First-principles data

When the (110) surface of CrIr5 [Amm2] (5.7 Å film) is calculated with r²SCAN (remark: doubtful), the net spin moment is 0.22 μB/atom.

We ran LDA on Cr₃Si₄ (110) [I4/mmm] (slab thickness = 4.3 Å) and found that its net spin moment is 0.00 μB/atom.

We ran HSE06 on the (11-20) surface of Co3AgCu2 [P3m1] (3.8 Å film) and found that its net spin moment is 1.03 μB/atom.

When Cs2RbMnO4 [Imm2] is calculated with r²SCAN, the net spin moment is 0.25 μB/atom.

When CoPdNi₄ [C2/m] is calculated with HSE06, the net spin moment is 0.97 μB/atom.

When CoPt₂Ni₃ (101̄0) [P3̄m1] (slab thickness = 6.8 Å) is calculated with r2SCAN+rVV10, the net spin moment is 0.90 μB/atom.

We ran HSEsol on the (010) surface of BaMnF4 [Cmc21] (7.5 Å film) (remark: not the ground state) and found that its net spin moment is 0.83 μB/atom.

When TiAlIr2Co4 [Pmm2] is calculated with PBEsol, the net spin moment is 0.31 μB/atom.

We ran PBEsol on Ba₂ScTiO₆ [Fm3̄m] (remark: doubtful: two programs disagree under PBEsol) and found that its net spin moment is 0.07 μB/atom.

When LiPrGe [P-62m] is calculated with r2SCAN+SOC, the net spin moment is 0.67 μB/atom.

We ran HSE06 on BaCrS₂ (100) [P4/nmm] (slab thickness = 4.5 Å) and found that its net spin moment is 1.00 μB/atom.

We ran MGGAC on Ag₂BaFeV₂O₈ [P3̄m1] and found that its net spin moment is 0.29 μB/atom.

When the (001) surface of GdRu2B2 [Fddd] (7.3 Å film) is calculated with r²SCAN, the net spin moment is 1.41 μB/atom.

When a 2D sheet of 1T-VBr₂ (2 ML) is calculated with HSE06+D3 (remark: not the ground state), the net spin moment is 1.00 μB/atom.

When Y₂Fe₃Si [P6₃/mmc] is calculated with PBEsol, the net spin moment is 0.67 μB/atom.

When Co₂TlSe₂ (101) [I4/mmm] (slab thickness = 3.6 Å) is calculated with BEEF-vdW (remark: doubtful), the net spin moment is 0.25 μB/atom.

We ran HSE06 on RbCeS₂ [R3̄m] and found that its net spin moment is 0.25 μB/atom.

We ran HSE06 on CuNiO2 [C2/m] (remark: doubtful) and found that its net spin moment is 0.25 μB/atom.

We ran LDA on tetragonal Rh₂CoSb and found that its net spin moment is 0.50 μB/atom. Measurements on it find a saturation moment per atom of 0.65 μB (tetragonal D0_22 Heusler, single crystal, 2 K, magnetometry).

We ran r²SCAN on the (101) surface of Tl2MnCl2Br4 [I4/mmm] (17.1 Å film) and found that its net spin moment is 0.33 μB/atom.

When Hf₃Mn₂Pd (110) [P4/mmm] (slab thickness = 9.0 Å) is calculated with AM05 (remark: doubtful: the result may owe much to the strain of another method's geometry), the net spin moment is 0.64 μB/atom.

We ran HSE06 on V₂NbMoTe₈ [Pmm2] (remark: doubtful: the cells may be in different spin or electronic states, so their differences needn't come from the stated change) and found that its net spin moment is 0.27 μB/atom.

When RbK₂TiCl₆ [R3̄] is calculated with LDA, the net spin moment is 0.10 μB/atom.

When the (110) surface of CoPd4Al5 [P4/mmm] (4.2 Å film) is calculated with r²SCAN, the net spin moment is 0.18 μB/atom.

When MgLa₂VO₆ (112̄0) [R3̄] (slab thickness = 5.5 Å) is calculated with PBEsol, the net spin moment is 0.10 μB/atom.

We ran HSE06 on a (100) film of CaFeNiAs2 (about 8 Å thick, with Bi for the outermost As) and found that its net spin moment is 0.59 μB/atom.

When Fe₂RhAu [I4/mmm] is calculated with AM05, the net spin moment is 1.64 μB/atom.

When NdCoAsO [P4/nmm] is calculated with PBEsol, the net spin moment is 0.87 μB/atom.

We ran HSEsol on CoNiCu₃Al₅ [P4mm] and found that its net spin moment is 0.08 μB/atom.

We ran PBEsol+SOC on NbMnCoGa (110) [F4̄3m] (slab thickness = 4.2 Å) and found that its net spin moment is 0.41 μB/atom.

When EuCrO₄ (110) [I4₁/amd] (slab thickness = 10.3 Å) is calculated with r²SCAN, the net spin moment is 1.17 μB/atom.

We ran r²SCAN on a (001) film of ErTiGe (about 8 Å thick, with La for the outermost Er) and found that its net spin moment is 0.24 μB/atom.